WS2, atomically thin sheet, strained +0.8% along both in-plane axes by WC => calculated smallest direct gap 1.838 eV
ZrTe2 [P-3m1], biaxially strained by +3% in the (0001) plane by PBE+D3(BJ) => lattice constant a 3.993 Å, lattice constant c 6.448 Å, density 6.460 g/cm³, mean distance to the nearest neighbour 2.906 Å, shortest distance from Zr to its first shell of neighbours 2.906 Å, longest distance from Zr to its first shell of neighbours 2.906 Å; vs observed: unstrained ZrTe2 (P-3m1): density 6.38 g/cm³; unstrained ZrTe2 (octahedral, P-3m1): a = 3.95, c = 6.63 Å (metal-rich sample)
CuZr [Cm], +2.4% biaxial strain in the (100) plane, other dimensions held by EAM (force field) (remark: doubtful: it relaxed to a cell whose proportions differ from the given one's by over 8%) => energy relative to the unstrained cell 16.13 meV/atom, mean in-plane stress, positive in tension 5.847 GPa
Hf3WO8 [P-4m2] by PET-OMAD-S (machine-learned potential) => shear modulus (Hill average) 95.52 GPa, Young's modulus (Hill average) 246.5 GPa, elastic constant C11 428.9 GPa, elastic constant C12 221.2 GPa, elastic constant C13 64.53 GPa, elastic constant C33 293.1 GPa
C15 MgZn2 [Fd-3m] by RPBE => volume 17.0 Å³/atom; vs observed: MgZn2 (P63/mmc): volume 16.23 Å³/atom (diffraction)
InNaSe [P4/mmm] by LDA => bulk modulus 24 GPa
Sr3Nb2TiO9 [P-3m1] by SevenNet-l3i5 (machine-learned potential) => formation energy -2.89 eV/atom
GaP, using the InP cell parameters by GGA-PBE => mean distance to the nearest neighbour 2.580 Å, mean distance from the Ga site to its 4 nearest neighbours 2.580 Å
ordered HfSn0.5Si0.5O4 [I-4m2] by SevenNet-l3i5 (machine-learned potential) => shear modulus (Hill average) 67.78 GPa, Young's modulus (Hill average) 182.3 GPa, elastic constant C11 330.8 GPa, elastic constant C12 89.48 GPa, elastic constant C13 130.2 GPa, elastic constant C33 421.7 GPa
ordered In0.5Ga0.5S, atomically thin sheet, in-plane uniaxial ε = +3%, ⊥ shortest lattice translation, other dimensions kept constant by GGA-PBE (remark: doubtful) => ionization energy 6.02 eV
Li2TaNbO6 [R3] by LDA => volume 10.2 Å³/atom
CoTe [P6_3/mmc], biaxially strained by +1.5% in the (0001) plane by GGA-PBE => lowest optical phonon at the zone centre (negative if imaginary) 70.87 cm⁻¹
Mo2Nb2CN3 [P3m1], on the lattice of Mo2Ru2CN3 by GGA-PBE => density of states within about 0.2 eV of the Fermi level 0.330 states/eV per atom
4H-Ge [P6_3/mmc] by r2SCAN+rVV10 => longitudinal speed of sound in a polycrystal 5.179 km/s, transverse speed of sound in a polycrystal 3.193 km/s, elastic Debye temperature 370.9 K; vs observed: Ge (Fd-3m): longitudinal speed of sound 5400 m/s, transverse speed of sound 3.26 km/s, Debye temperature 374 K (pure)
Ag2CoAl [P4/mmm], at 6 GPa by GGA-PBEsol (remark: without LO-TO splitting) => highest zone-center phonon frequency 295 cm-1
PbRuO4 [Cmmm] by r²SCAN (remark: doubtful: it includes the strain energy of another functional's geometry) => formation energy -1.07 eV/atom
Ir5Co3Al8 [Amm2], biaxially strained by +1% in the (100) plane by GGA-PBE => calculated band gap 0.00 eV
Ga3PO7 [R3m], biaxially strained by +2% in the (0001) plane by GGA-PBE => volume 11.8 Å³/atom; vs observed: unstrained Ga3PO7 (R3m): volume 11.06 Å³/atom (293 K, diffraction)
InAlSe3 [R32] by MACE-MPA-0+D3(BJ) (machine-learned potential) => bulk modulus 70 GPa
ordered Ge0.5Si0.5O2 [P-3m1], under an applied pressure of 6 GPa by GGA-PBE => mean electron effective mass 0.51 m_e
GaAg [Pm-3m] by r²SCAN => volume 17.4 Å³/atom; vs observed: volume 15.94 Å³/atom (diffraction)
Ti2CrAg2 [I4/mmm], at 7.5 GPa by GGA-PBEsol => net magnetic moment 0.74 μB/atom
CsK4 [C2/m] by r²SCAN => volume 84.3 Å³/atom
InAlTe3 [R-3] by PET-OMAD-S (machine-learned potential) (remark: without LO-TO splitting) => highest zone-center phonon frequency 260 cm-1